First-principles data

The (100) surface of CdHg2ZnS4 (I-42m) (5.7 Å film) was studied in HISS+SOC, where its computed lowest direct bandgap equals 2.648 eV. the (001) cubic TlCl surface (Fm3̄m) (d_slab = 12.7 Å) was studied in TM, where its computed lowest direct bandgap equals 3.010 eV. When bulk TlCl (Pm-3m) is measured, the smallest direct gap is 3.42 eV. Within DFT-HSE06, the (111) antifluorite K₂Po surface (d_slab = 4.8 Å) is found to have a computed lowest direct bandgap of 2.400 eV. Within HSE06+D3, a sheet of ScSbSeTe2 (C2/m) (1 layer) is found to have a computed lowest direct bandgap of 1.669 eV. the (100) stannite Cu₂HgSiTe₄ surface (d_slab = 6.1 Å) was studied in DFT-HSE06, where its computed lowest direct bandgap equals 1.269 eV. plumboselite (Pb₃SeO₅) was studied in DFT-HSE06, where its computed lowest direct bandgap equals 3.578 eV. Within DFT-r2SCAN, the (112̄0) rhombohedral Cd₃Hg₂SeTe₄ surface (R3m) (d_slab = 9.1 Å) is found to have a computed lowest direct bandgap of 1.385 eV. the (100) tetragonal Mg₅S₄Se surface (I4/mmm) (d_slab = 7.4 Å) was studied in HISS, where its computed lowest direct bandgap equals 2.492 eV. Within DFT (LDA), orthorhombic CsCuSe (Cmcm) is found to have a computed lowest direct bandgap of 1.445 eV. Within HSE12, monoclinic Ca₂GaGeAs (P2₁/m) is found to have a computed lowest direct bandgap of 1.188 eV. Within AM05, the (100) surface of In2W3O12 (Pbcn) (13.5 Å film) is found to have a computed lowest direct bandgap of 3.585 eV. the (100) tetragonal Tl₂ZnSiTe₄ surface (I4̄2m) (d_slab = 4.2 Å) was studied in DFT-HSE06, where its computed lowest direct bandgap equals 1.234 eV. the (001) tetragonal BaIn₄Ge₂ surface (P4₂/mnm) (d_slab = 4.5 Å) was studied in DFT-HSE06 (remark: doubtful), where its computed lowest direct bandgap equals 0.234 eV. A two-dimensional crystal of rhombohedral Sn₂PtS₆ (R3̄) (1 ML) was studied in rev-vdW-DF2, where its computed lowest direct bandgap equals 2.052 eV. Within DFT-PBEsol, the (010) monoclinic SrTa₂O₆ surface (C2/m) (d_slab = 7.7 Å) is found to have a computed lowest direct bandgap of 3.731 eV. Experimentally, bulk SrTa2O6 (orthorhombic, Pnma) has a band gap of 4.4 eV. monoclinic MgCd₂Zn₂S₅ (Cm) was studied in HISS+SOC, where its computed lowest direct bandgap equals 3.325 eV and its hole effective mass (harmonic mean over directions) equals 0.536 m₀. Within DFT-HSE06, tetragonal Rb₂NaLaF₆ (I4/m) is found to have a computed lowest direct bandgap of 8.546 eV. Within DFT-HSE06, the (010) monoclinic Ca₅ZnO₆ surface (C2/m) (d_slab = 10.0 Å) is found to have a computed lowest direct bandgap of 3.146 eV. trigonal ScTeI (P3m1) was studied in vdW-DF3-opt2, where its computed lowest direct bandgap equals 1.681 eV. Within DFT-HSE06, the (112̄0) hexagonal Al₂PAs surface (P6̄m2) (d_slab = 9.1 Å) is found to have a computed lowest direct bandgap of 1.681 eV. trigonal Al₂B₂P₃As (P3m1) was studied in DFT-HSE06, where its computed lowest direct bandgap equals 0.995 eV. Within HSE12s+SOC, the (001) monoclinic LaCoC surface (P2₁/c) (d_slab = 11.1 Å) (remark: doubtful) is found to have a computed lowest direct bandgap of 0.361 eV. trigonal Cd₃ZnS₂Te₂ (P3m1) was studied in DFT-HSE06, where its computed lowest direct bandgap equals 0.961 eV and its hole effective mass (harmonic mean over directions) equals 0.343 m₀. Within HISS+SOC, a two-dimensional crystal of monoclinic TeAsI (P2₁/m) (3 layers thick) is found to have a computed lowest direct bandgap of 1.440 eV. rhombohedral MgCdSTe (R3m) was studied in HISS+SOC, where its computed lowest direct bandgap equals 1.213 eV. tetragonal BeZnGe₂As₄ (I4̄) was studied in HISS, where its computed lowest direct bandgap equals 1.911 eV. Within HISS, the (100) orthorhombic KP surface (P2₁2₁2₁) (d_slab = 15.0 Å) (remark: doubtful: the gap is so narrow that the bands may be crossed or inverted) is found to have a computed lowest direct bandgap of 0.034 eV. the (010) orthorhombic Ag₂GeS₂Te surface (Imm2) (d_slab = 11.9 Å) was studied in DFT-HSE06, where its computed lowest direct bandgap equals 1.111 eV. Within sX-LDA, a sheet of BiSeBr (P3m1) (1 layer) is found to have a computed lowest direct bandgap of 2.322 eV and a hole effective mass (harmonic mean over directions) of 0.886 m₀. In the lab, BiSeBr (Pnma) shows a smallest direct gap of 1.54 eV (film, room-temperature photoluminescence peak). Within HSE06+D3(BJ), a two-dimensional crystal of monoclinic TiSn₄S₉Se (Cm) (1 ML) (remark: doubtful: differences from other cells or methods may come from unequal k-meshes, smearings or other settings) is found to have a computed lowest direct bandgap of 1.596 eV. the (110) cubic SrAuP surface (P2₁3) (d_slab = 9.3 Å) was studied in HSEsol, where its computed lowest direct bandgap equals 1.218 eV. Within vdW-DF-cx, LaBiO3 (R-3) is found to have a computed lowest direct bandgap of 2.287 eV.